Calculated properties

Calculations on trigonal ordered Al₀.₅Ga₀.₅As in P3m1, No. 156 with GGA-PBE (remark: doubtful) yield a mean electronic dielectric constant ε∞ of 11.96 and a mean long-wavelength refractive index of 3.458.
With GGA-PBE, we obtain for rhombohedral Al₂BaHfO₆ in R32, No. 155 (at p = 4 GPa) an average volume per atom of 10.8 Å³/atom.
Calculations on orthorhombic CoMnPdPt in Pmmm, No. 47 with MACE-MPA-0 (machine-learned potential) (remark: without LO-TO splitting) yield an ω_max(Γ) of 210 cm⁻¹.
With revTPSS, we obtain for Sn3Ge2Pb in Imm2 a D(E) averaged from about 0.2 eV below to about 0.2 eV above EF of 0.113 states/eV per atom.
Calculations on rhombohedral Al₄As₇Ga₃ in R3m, No. 160 with MACE-MPA-0 (machine-learned potential) (remark: without LO-TO splitting) yield an ω_max(Γ) of 344 cm⁻¹.
Calculations on monoclinic indium niobate (InNbO₄) in C2/m, No. 12 with HSE06@PBE yield a computed E_gap of 5.29 eV.
In experiments on LaNbO4 (C2/c), the volume is 13.95 Å³/atom (diffraction). With optB88-vdW, we obtain for m-lanthanum niobate an average volume per atom of 14.1 Å³/atom.
With MACE-MPA-0 (machine-learned potential), we obtain for VPtTe4 in P2/m (-2.4% biaxial strain in the (001) plane) a total energy per atom referenced to zero strain of 5.404 meV per atom and an avg. in-plane stress (+ = tension) of -1.372 GPa.
Calculations on trigonal S₃TaTeZr in P3m1, No. 156 (at the lattice parameters of TaMoS₃Te) with DFT-LDA yield a D(E) averaged from about 0.2 eV below to about 0.2 eV above EF of 0.707 states/eV per atom.
With GGA-PBE, we obtain for tetragonal ordered Hf₀.₂₅Ti₀.₇₅ in P4/mmm, No. 123 (shear strain of +6.75% between the [110] and [001] directions) a ⟨dNN⟩ of 2.838 Å, a shortest Ti–neighbor distance in the first coordination shell of 2.807 Å and a d_max from Ti to its first coordination shell of 3.156 Å.
Experiment gives GaI3O9 (P63) a volume of 14.56 Å³/atom (290 K, diffraction). Calculations on hexagonal GaI₃O₉ in P6₃, No. 173 with GGA-PBE yield an average volume per atom of 15.5 Å³/atom.
Experiment gives unstrained SiC (alpha, wurtzite, P63mc) a hole mass of 1 m_e (300 K). With optB88-vdW, we obtain for 8H-silicon carbide in P6₃mc, No. 186 (+0.75% [112̄0] uniaxial strain) a hole eff. mass (directional harmonic avg.) of 0.665 mₑ.